First-principles data

DFT-r2SCAN predicts that CsCaRh4Ge4 in P4/mmm has a mean atomic volume of 21.5 Å3/atom.

Experimentally, ThSe2 (Pnma) has a volume of 25.41 Å³/atom (diffraction). r²SCAN+rVV10 gives orthorhombic ThSe<sub>2</sub> (thorium diselenide) in Pnma, No. 62 a mean atomic volume of 25.4 Å3/atom.

HSE06 with charge correction, and PBE+U band edges corrected to HSE06 predicts that Zn in Al2Ga34N36 has an E<sub>PL</sub> of 2.55 eV.

DFT-PBE gives the (331) face of cubic Ba-Pt compound Ba<sub>2</sub>Pt in Fm-3m, No. 225 an electron work function of 2.32 eV.

Experimentally, CaMgSi2O6 (C2/c) has a volume of 10.96 Å³/atom (297 K, diffraction). DFT-r2SCAN predicts that triclinic CaMgSi<sub>2</sub>O<sub>6</sub> (calcium magnesium metasilicate) in P-1, No. 2 has a mean atomic volume of 12.1 Å3/atom.

DFT-PBE predicts that cubic ruthenium vanadium silicide (Ru<sub>2</sub>VSi) in Fm-3m, No. 225 has an enthalpy of formation of -0.55 eV per atom.

DFT-r2SCAN gives hexagonal calcium ruthenium boride (CaRu<sub>3</sub>B<sub>2</sub>) in P6/mmm, No. 191 (remark: the magnetic order is undecided) a net magnetization of 0.27 μB/atom.

optB86b-vdW predicts that tetragonal ThOSe (thorium oxyselenide) in P4/nmm, No. 129 has a net magnetization of 0.00 μB/atom.